Compound; Space group; Case; Theory; Remark; Result; experiment
CoAl4 intermetallic; I4/m; -; PBEsol; -; formation energy from the elements -0.16 eV atom⁻¹; CoAl4 (γ): formation enthalpy -161 kJ/mol
MoTe2; -; sheet; HSE06; -; electron affinity (EA) 3.67 eV; -
lithium sodium silver selenide (Li2Na3Ag3Se4); Cm; -; PBE; -; mean distance between the lithium site and the 11 closest atoms 3.266 angstrom; -
CsLuSn2O6; I-42m; -; PBE; -; formation energy from the elements -1.70 eV atom⁻¹; -
Mn5CdS; P4/mmm; on the lattice of Mn5CdSe; PBEsol; -; calculated bandgap 0.00 eV; -
4H-germanium carbide; P6_3mc; ε_biax = +2% in the (0001) plane, all other strains zero; GFN1-xTB (tight binding); without LO-TO splitting; maximum zone-center phonon frequency (no LO-TO splitting) 662 cm^-1; -
GaAlO3; R3m; -3% uniaxial strain along [1-100]; PBE+D3(BJ); -; mean transverse normal strain 1.521 %; -
PbSi5N8; R-3m; biaxially strained by +1.5% in the (0001) plane; GFN1-xTB (tight binding); -; "energy difference ΔE with respect to the unstrained lattice 6.195 meV per atom; half-trace of the in-plane stress tensor (compression negative) 6.610 GPa"; -
Ga2PSb; R3m; -; PET-MAD-S 1.6 (machine-learned potential); -; mean atomic volume 24.4 Å3/atom; -
InGaAsBi; R3m; -; PET-OMAD-S (machine-learned potential); -; "modulus of rigidity (Hill average) 20.36 GPa; Hill-averaged Young's modulus 53.13 GPa; elastic tensor component C11 77.71 GPa; elastic tensor component C12 32.95 GPa; elastic tensor component C13 25.53 GPa; elastic tensor component C33 84.49 GPa"; -
CoPd2Mn intermetallic; Cm; -; MACE-MPA-0 (machine-learned potential); -; B0 137 GPa; -
MgZnAsCl; -; ultrathin sheet, in-plane strain: +1%, biaxial; HSE06; doubtful; electron affinity (EA) 3.63 eV; -
manganese platinum arsenide (MnPtAs); P4_2/mmc; using the MnPtSb cell parameters; PBEsol; -; magnetic moment per atom 1.52 Bohr magnetons per atom; -
NaLaZr2O6; Imm2; -; MACE-MPA-0 (machine-learned potential); -; mean atomic volume 13.9 Å3/atom; -
CsCl-type CsBr; Pm-3m; at 1.5 GPa; LDA; without LO-TO splitting; maximum zone-center phonon frequency (no LO-TO splitting) 96 cm^-1; CsBr (Pm-3m) at ambient pressure: highest zone-centre phonon 76.39 cm⁻¹ (measured phonon dispersion)
W3MoGe2Si6; C2/m; biaxially strained by -1% in the (100) plane; SCAN; -; mean density of states in a window of roughly ±0.4 eV centred on EF 0.118 states/eV per atom; -